{"compound": "Hf3SiO8", "space_group": "P2/m", "system": "at 3 GPa", "method": "WC", "hole mass (harmonic mean over directions) [m_e]": 1.898}
{"compound": "orthorhombic SnPbO3", "space_group": "Amm2", "method": "GW (G₀W₀@PBEsol)", "calculated band gap [eV]": 2.05, "lab value": "SnPbO3 (Fd-3m): band gap = 2.8 eV (powder, UV-vis diffuse reflectance)"}
{"compound": "orthorhombic MnGe3S2Se2", "space_group": "Imm2", "method": "MACE-MPA-0 (machine-learned potential)", "volume [Å³/atom]": 20.8}
{"compound": "cubic Sn5Ge3", "space_group": "P-43m", "method": "DFT-PBE", "bulk modulus [GPa]": 43}
{"compound": "PbCdSSe", "space_group": "R3m", "system": "-1.5% biaxial strain in the (0001) plane", "method": "rev-vdW-DF2", "electron effective mass [m_e]": 0.21}
{"compound": "hexagonal Ti2CCd", "space_group": "P63/mmc", "method": "DFT (r2SCAN)", "density of states within about 0.2 eV of the Fermi level [states/eV per atom]": 0.508}
{"compound": "ZnCdSn4O6", "space_group": "Cm", "method": "DFT-PBE", "remark": "doubtful", "hole mass (harmonic mean over directions) [m_e]": 1.935}
{"compound": "monoclinic Ni7PtGe2Si6", "space_group": "Pm", "method": "MACE-MPA-0 (machine-learned potential)", "formation energy [eV/atom]": -0.47}